Computed values

Calculations on HgCd3S2Se2 in No. 160 ((10-10) biaxial strain, ε = +2%) with HSE06 hybrid DFT yield an average volume per atom of 27.8 Å^3/atom.
Calculations on Sc3InAl2N6 in Pmmm with r2SCAN meta-GGA yield an average volume per atom of 10.7 Å^3/atom.
With DFT (PBEsol), we obtain for CuF3 in R-3c (-1.2% biaxial strain in the (10-10) plane) an average volume per atom of 11.8 Å^3/atom.
With SCAN+rVV10, we obtain for Pt3Hf2 in No. 139 an average volume per atom of 16.9 Å^3/atom.
With SCAN+rVV10, we obtain for SiS2 in Pna21 (+0.75% biaxial strain in the (001) plane) an average volume per atom of 21.8 Å^3/atom. In the lab, unstrained SiS2 (I-42d) shows a volume of 21.34 Å³/atom (diffraction).
With r2SCAN meta-GGA, we obtain for GaAsO4 in No. 65 an average volume per atom of 9.5 Å^3/atom. In the lab, GaAsO4 (P3121) shows a volume of 13.63 Å³/atom (293 K, diffraction).
Calculations on Al3GaAsSb3 in No. 38 (at p = 4 GPa) with PET-OMAD-S (machine-learned potential) yield an average volume per atom of 25.7 Å^3/atom.
Calculations on ordered NiSn1.25Ge0.75 in No. 215 with HSE06 hybrid DFT yield an average volume per atom of 18.2 Å^3/atom.
Calculations on CuTiHf in No. 123 with r²SCAN+rVV10 yield an average volume per atom of 16.7 Å^3/atom.
With DFT (PBEsol), we obtain for Ti3La in No. 65 an average volume per atom of 19.3 Å^3/atom.
With DFT-LDA, we obtain for SnCs2Cl2I2 in No. 139 ((100) biaxial strain, ε = -0.8%) an average volume per atom of 38.1 Å^3/atom.
With r²SCAN+D3(BJ), we obtain for HfIn4O8 in No. 12 an average volume per atom of 14.5 Å^3/atom.
Calculations on Bi2Au3K2Cs in No. 166 with AM05 yield an average volume per atom of 32.2 Å^3/atom.
With HISS, we obtain for Mg6CdS7 in No. 160 an average volume per atom of 22.9 Å^3/atom.
Calculations on HgBeGe2P4 in No. 82 with HISS yield an average volume per atom of 19.5 Å^3/atom.
Calculations on Al2Ga3N4P in No. 160 ((10-10) biaxial strain, ε = -0.5%) with PET-OMAD-S (machine-learned potential) yield an average volume per atom of 12.3 Å^3/atom.